CoAgZn2 (space group P4/mmm), -0.5% biaxial strain in the (001) plane | PW91 | lowest optical phonon at the zone centre (negative if imaginary): 89.69 cm⁻¹
Hg6ZnSeTe6 (space group R3m, no. 160), [0001] axis strained uniaxially by -1% | Stillinger-Weber (force field) | energy relative to the unstrained cell: 0.524 meV/atom | uniaxial stress, positive in tension: -0.521 GPa
cubic ZnTe, at 1 GPa | Stillinger-Weber (force field) | volume: 28 Å³/atom; vs expt.: ZnTe (F-43m) at ambient pressure: volume = 28.22 Å³/atom (diffraction)
CaAu2Si2 (space group I4/mmm, no. 139) | MS2 (remark: doubtful: it includes the strain energy of another functional's geometry) | energy of formation: -0.4 eV/atom
KTlAl2F8 (space group Cmmm, no. 65) | RPBE | computed smallest direct gap: 5.991 eV
sinoite (Si2N2O) | r2SCANh | computed band gap: 6.4 eV
Mo (space group Im-3m) | GGA-PBEsol | density: 10.38 g/cm³ | mean distance to the nearest neighbour: 2.711 Å | lattice constant a: 3.131 Å | mean distance from the Mo site to its 8 nearest neighbours: 2.711 Å; vs expt.: density = 10.1 g/cm³ (293 K), a = 3.147 Å (bcc, 293 K)
ordered Zr0.5Ti0.5N (space group R-3m, no. 166), -3.6% (0001) biaxial strain, out-of-plane dimension fixed | GGA-PBE | mean distance to the nearest neighbour: 2.135 Å | shortest distance from Zr to its first shell of neighbours: 2.225 Å | longest distance from Zr to its first shell of neighbours: 2.225 Å
1T-HfS2, +2.4% (0001) biaxial strain | PBE+D3(BJ) | lattice constant a: 3.685 Å | lattice constant c: 5.699 Å | density: 6.012 g/cm³ | mean distance to the nearest neighbour: 2.554 Å | shortest distance from Hf to its first shell of neighbours: 2.554 Å | longest distance from Hf to its first shell of neighbours: 2.554 Å; vs expt.: unstrained HfS2 (1T, P-3m1): a = 3.63, c = 5.854 Å; unstrained HfS2 (hexagonal, P-3m1): density = 6.03 g/cm³ (theoretical density)
NiCuAl2 (space group P4/mmm, no. 123) | MACE-MPA-0 (machine-learned potential) (remark: without LO-TO splitting) | top optical phonon: 328 cm-1
ZrSi3O8 (space group Fmm2, no. 42), -1.5% (100) biaxial strain | r²SCAN | computed smallest direct gap: 5.576 eV
BaMg2P2 (space group P-3m1, no. 164), +0.75% (0001) biaxial strain | optB88-vdW | mean electron mass: 0.40 m_e